Computed values

* AlOF (110) (P2₁/c, No. 14): r²SCAN surface energy 0.93 J/m2
* Ruddlesden–Popper SnCs₂I₂Cl₂ (I4/mmm, No. 139): r²SCAN electronic permittivity by r2SCAN 4.06
* LaF₃ (P6₃/mmc, No. 194): r²SCAN net magnetic moment 0.00 μB/atom
* L12 Ir₃Ti (Pm3̄m, No. 221): r²SCAN volume 14.3 Å³/atom; vs experiment: volume = 14.36 Å³/atom (diffraction)
* SrBeSi (P63/mmc), (10-12) surface: r²SCAN work function 3.20 eV
* IrTi₂ (110) (I4/mmm, No. 139): GGA-PBE work function 4.14 eV
* ScTbCl₆ (P4₂nm, No. 102): r²SCAN+rVV10 formation energy -2.57 eV/atom
* OsFeTiSi (F4̄3m, No. 216): r²SCAN bulk modulus 268 GPa
* PtZn (Pm-3m), (110) surface: r²SCAN surface energy 1.28 J/m2
* CsSiHS (001) (P2₁/m, No. 11): r²SCAN+rVV10 ionization energy 3.39 eV
* AgBaAs (0001) (P6̄m2, No. 187): r²SCAN surface energy 0.79 J/m2
* Sc₂HCl (P3m1, No. 156): BEEF-vdW volume 16.8 Å³/atom
* Na-doped SnS (10^18.4 cm⁻³) grown at 370 °C with an anion share of 1: HSE (33% exact exchange) defect energies in mass action (remark: in holes, at the solubility limit) log10 of the doping limit per cm³ 19.33
* Sr-åkermanite (Sr2MgSi2O7) (P-421m): PBEsol ΔSCF, scaled to measurement estimated energy of Ce³⁺'s lowest 4f-5d absorption 3.66 eV
* Rb4TiO4 (P-1), start: r²SCAN: G0W0 from r²SCAN least direct gap by G0W0 from r2SCAN 5.14 eV, excess of the least direct gap over the band gap by G0W0 from r2SCAN 0.09 eV
* FeNa₃KH₆ (R3̄m, No. 166): r²SCAN density 1.81 g/cm³, energy above competing phases 38 meV/atom, cohesive energy 2.27 eV/atom
* In₃KCl₄ (P2₁/m, No. 11): r²SCAN+rVV10 formation energy -1.30 eV/atom
* CoK₃O₄ (I4̄2m, No. 121): r²SCAN+U volume 18.0 Å³/atom
* HfO2: polar orthorhombic HfO2 with 1 La and 2 O added, and 1 Hf removed, in charge state −1, structure 3b1dab: r²SCAN energy from the start -0.28 eV
* Rh₅Ce₄Ba (P2₁/m, No. 11), treated as non-magnetic: GGA-PBE formation energy -0.63 eV/atom
* MgRh2Ir2Be2 (I4/mmm): r²SCAN formation energy -0.38 eV/atom
* Zr2Be2I (P-6m2): GGA-PBE formation energy -0.34 eV/atom
* NaCl-type ScO (111): GGA-PBE surface energy 1.02 J/m2
* Cu₄I₃Cl (P4̄3m, No. 215): r²SCAN+rVV10 net magnetic moment 0.00 μB/atom